DFT results

MACE-MPA-0 (machine-learned potential) gives AlHf4Ni (I422, #97) (remark: without LO-TO splitting) an ω_max(Γ) of 274 cm^-1.
r2SCAN predicts that WPd2 (Immm) (+1% biaxial strain in the (001) plane) (remark: without LO-TO splitting) has an ω_max(Γ) of 224 cm^-1.
r2SCAN+D3(BJ) gives TiSnPtS6 (R3) (at 6 GPa) (remark: without LO-TO splitting) an ω_max(Γ) of 353 cm^-1.
r2SCAN gives SSc4Se3Te2 (C2, #5) (-2% biaxial strain in the (010) plane) (remark: without LO-TO splitting) an ω_max(Γ) of 311 cm^-1.
PBEsol predicts that CaSr2Zn3 (P4/mmm, #123) (remark: without LO-TO splitting) has an ω_max(Γ) of 165 cm^-1.
PBEsol predicts that CdF6MgRb2 (Fm-3m, #225) (+1.5% biaxial strain in the (001) plane) (remark: without LO-TO splitting) has an ω_max(Γ) of 474 cm^-1.
PBEsol gives CsCl-type cesium iodide (at 2 GPa) (remark: without LO-TO splitting) an ω_max(Γ) of 79 cm^-1. Experimentally, CsI (Pm-3m) at ambient pressure has a highest zone-centre phonon of 63.7 cm⁻¹ (give or take 1.7).
PBEsol gives CdCl6CsTl (P312, #149) (remark: without LO-TO splitting) an ω_max(Γ) of 242 cm^-1.
MACE-MPA-0 (machine-learned potential) predicts that Cu2GeSSeTe2Zn (Cm, #8) (on the lattice of Cu2ZnSiSeSTe2) (remark: without LO-TO splitting) has an ω_max(Γ) of 292 cm^-1.
HSE06 predicts that Pt3Sc2Ta (Immm, #71) (remark: without LO-TO splitting) has an ω_max(Γ) of 236 cm^-1.
r2SCAN+D3(BJ) gives S6Te2Zr (C2/m, #12) (remark: without LO-TO splitting) an ω_max(Γ) of 314 cm^-1.
r2SCAN gives brownmillerite-type In2O5Sr2 (+2% uniaxial strain along [001], other dimensions held) (remark: without LO-TO splitting) an ω_max(Γ) of 664 cm^-1.
PBEsol gives Eu2Ag6AlGa3 (P-6m2) (remark: without LO-TO splitting) an ω_max(Γ) of 290 cm^-1.
PET-OMat-S (machine-learned potential) gives CaHfNi2 (P4/mmm) (remark: without LO-TO splitting) an ω_max(Γ) of 191 cm^-1.
PBEsol predicts that iron monoaluminide (FeAl) (Imma, #74) (+2% biaxial strain in the (001) plane) (remark: without LO-TO splitting) has an ω_max(Γ) of 381 cm^-1.
PET-OMAD-S (machine-learned potential) gives half-Heusler PtSnZr (+3% uniaxial strain along [001]) (remark: without LO-TO splitting) an ω_max(Γ) of 189 cm^-1.